orthorhombic ordered Hf1.5Zr0.5N [#38]; PET-OMAD-S (machine-learned potential); lowest zone-centre optic mode frequency (negative when imaginary): 30.63 cm-1
hexagonal close-packed iridium, -2% biaxial strain in the (0001) plane; DFT-PBEsol (remark: doubtful); strain-induced change in total energy: 24.39 meV per atom
orthorhombic PdCo2 [#71], -1.5% biaxial strain in the (001) plane; DFT-PBEsol; magnetic moment: 1.26 μ_B/atom
orthorhombic sodium lanthanum titanate [#44]; DFT-PBE; me*: 0.82 mₑ
double perovskite strontium gallium tantalate [#225]; RPBE; computed energy gap: 4.06 eV
orthorhombic Zr2ScNaO6 [#38]; DFT-PBE; computed smallest valence-to-conduction band gap at the same k-point: 3.669 eV
monoclinic dicopper tin trisulfide [#8], Imm2 order; DFT-PBE; volume per atom: 20.7 A^3/atom; vs lab value: Cu2SnS3 (Cc): volume 20.06 Å³/atom (293 K, diffraction)
trigonal ordered CdSe0.5Te0.5 [#156]; PET-OMat-S (machine-learned potential); volume per atom: 33.0 A^3/atom
hexagonal tin dioxide [#194]; MACE-MPA-0 (machine-learned potential); volume per atom: 30.0 A^3/atom; vs lab value: SnO2 (P42/mnm): volume 11.92 Å³/atom (diffraction)
wolframite-type scandium niobate [#13]; DFT-PBEsol; lowest zone-centre optic mode frequency (negative when imaginary): 137.4 cm-1; mean clamped-ion dielectric constant: 5.482; long-wavelength refractive index n∞ averaged over polarisation directions: 2.341
trigonal BAl3N4 [#156]; GW (G0W0 from PBE); computed smallest valence-to-conduction band gap at the same k-point: 5.691 eV
BGaAl2Sb4 [Cm]; DFT-PBEsol (remark: doubtful: it includes the strain energy of another functional's geometry); formation enthalpy: 0.09 eV/atom